Computed values

According to PBEsol, NiCoFe [P3m1] (uniaxial [0001] strain of -2%) has a net spin moment of 1.5 μB per atom. Experimentally, unstrained Fe0.333Co0.333Ni0.333 (alloy, Fm-3m) has a saturation moment per atom of 1.702 μB (5 K, SQUID magnetometry).

According to MACE-MPA-0 (machine-learned potential), NaScZr2O6 [P4/mmm] has a V/N of 14 Å^3/atom.

According to PBEsol, BiCuS₃ [R3̄c] (at p = 6 GPa) has a V/N of 18 Å^3/atom.

At the LDA level, Sn6ZnS7 [I-4m2] shows a V/N of 26 Å^3/atom.

At the CHGNet 0.3.0 (machine-learned potential) level, Mo₆O [P3̄1m] shows a min. optical phonon freq. at Γ (imag. as negative) of -115.1 cm-1.

According to PET-OMat-S (machine-learned potential), h-BN-type magnesium monoxide (biaxially strained by -2.4% in the (112̄0) plane, cell otherwise fixed) has a min. optical phonon freq. at Γ (imag. as negative) of 289.4 cm-1.

According to PBE0@PBE, a freestanding sheet of In₂BaTe₄ has a theoretical direct band gap of 2.025 eV.

At the MACE-MPA-0 (machine-learned potential) level, AlInSe₃ [C2/m] shows a heat of formation of -0.6 eV per atom.

At the PBEsol level, B2 AlNi [Pm-3m] shows a density of electronic states g(E) within roughly 0.2 eV on either side of the Fermi level of 0.413 states/eV per atom and a mean Fermi speed of 7.068 10⁵ m/s.

At the PBEsol level, Mg4GeSiO8 [P3m1] shows a min. optical phonon freq. at Γ (imag. as negative) of 133.2 cm-1.

At the MACE-MPA-0 (machine-learned potential) level, Co3Au3Sn2 [Amm2] (-2% uniaxial strain along [100]) shows a V/N of 17 Å^3/atom.

At the PBEsol level, GaNbC2 [P63mc] (+1.5% biaxial strain in the (11-20) plane) shows a half-trace of the in-plane stress tensor (compression negative) of 3.468 GPa.

According to SevenNet-0 (machine-learned potential), GaLuO₃ [C2/m] has a min. optical phonon freq. at Γ (imag. as negative) of 43.10 cm-1.

At the GW (G0W0 from PBE) level, KTaO3 [Pm-3m] (+3% uniaxial strain along [110], other dimensions held) shows a theoretical band gap of 3.2 eV. When unstrained KTaO3 (perovskite, Pm-3m) is measured, the band gap is 3.6 eV.

At the r2SCAN level, Sn₃S₂Se [P3̄m1] (uniaxial [112̄0] strain of +1%) shows a V/N of 25 Å^3/atom.

According to PBE0, neodymium oxide bromide (NdOBr) [Cmme] (uniaxial [100] strain of +0.75%) has a maximum local spin moment of 2.837 μ_B.